Computed values

| formula | space group | system | theory | remark | computed band gap [eV] | measured |
|---|---|---|---|---|---|---|
| K₂TaBiS₆ | No. 123 | on the lattice of K2TaNbS6 | DFT (PBEsol) | - | 0.0 | - |
| GaIn₃As₂Sb₂ | No. 156 | - | DFT (PBEsol) | - | 0.0 | - |
| GaAlSb₂ | No. 160 | - | GLLB-SC | - | 0.6 | - |
| Re2MoO9 | I4/mmm | I4/mmm order with 56% unlike pairs | revPBE+U | - | 0.0 | - |
| Ni2MgSn | Fm-3m | - | revPBE | - | 0.0 | - |
| CdHgV4O8 | F-43m | - | DFT (LDA) | not the ground state | 0.0 | - |
| CsAsF₆ | No. 148 | - | PBE0 | - | 8.1 | - |
| CdHgS₂ | No. 156 | - | DFT (PBEsol) | - | 0.2 | - |
| ZnB4Sn | Pmmm | - | DFT (PBE) | - | 0.0 | - |
| ZrTiO4 | Cmmm | -0.5% biaxial strain in the (001) plane | MS2 | - | 2.5 | unstrained ZrTiO4 (alloy, Pbcn): band gap 3.65 eV (diffuse reflectance at room temperature) |
| GeSe | - | nanosheet | HSE06@PBE | - | 1.5 | - |
| CoAuAg₂ | No. 25 | - | optB88-vdW | - | 0.0 | - |
| cubic KNbO₃ | - | -2.4% uniaxial strain along [111] | PBE0 | - | 3.4 | - |
| ScPb₂TaO₆ | No. 38 | -1% biaxial strain in the (001) plane | HSE03 | - | 3.7 | - |
| Zr₂InC MAX phase | - | +3% biaxial strain in the (0001) plane | DFT (PBEsol) | - | 0.0 | - |
| ilmenite-type LiTaO3 | R-3 | - | HSE06@PBE | - | 6.2 | LiTaO3 (R3c): band gap 4.7 eV |
| SbB₅P₆ | No. 8 | - | hybrid DFT (HSE06) | - | 0.0 | - |
| Ge₅Si₃ | No. 156 | +1% biaxial strain in the (0001) plane | AM05 | - | 0.3 | - |
| ZnI₂ | No. 137 | - | hybrid DFT (HSE06) | - | 3.5 | ZnI2 (I41/acd): band gap 4.75 eV |
| α-cristobalite SiO₂ | No. 92 | at 1.5 GPa | r2SCAN+rVV10 | - | 6.5 | SiO2 (phase not stated) at ambient pressure: band gap 9.0 eV (300 K) |
| h-BN | No. 194 | - | GW (G0W0@PBE) | - | 4.9 | band gap 6.4 eV (hexagonal, approximate) |
| Na₂CuClBr₂ | No. 156 | - | HSE03 | - | 3.2 | - |
| ZrTi3O8 | C222 | +3% biaxial strain in the (010) plane | hybrid DFT (HSE06) | - | 3.4 | - |
| Ge3SiO8 | R-3 | +1.2% biaxial strain in the (0001) plane | HSE06@PBE | - | 3.1 | - |